Simulation summary

Task: estimate the r2SCAN result for In4Pt2YCa [Amm2].
Answer: stiffness coefficient c11 111 GPa, stiffness coefficient c12 85.7 GPa, stiffness coefficient c13 61.6 GPa, stiffness coefficient c22 141 GPa, stiffness coefficient c23 60.7 GPa and stiffness coefficient c33 133 GPa

Task: estimate the r2SCAN+U result for MnWO4 [P2/c] (remark: One compound that might be among its lowest competing phases, W25O73 (from the Materials Project, space group P2/c, with 196 atoms in its primitive cell), went uncalculated, so the energy above the hull may be too low).
Answer: energy above the convex hull 0.0 meV atom⁻¹

Task: estimate the r2SCAN result for Ni2RhIr [Cm].
Answer: magnetization 0.38 T and DOS spin polarization at EF -5 %

Q: What does r2SCAN give for NpNiKS3 [Cmcm]?
A: The hole effective mass along the a axis is 0.76 m₀.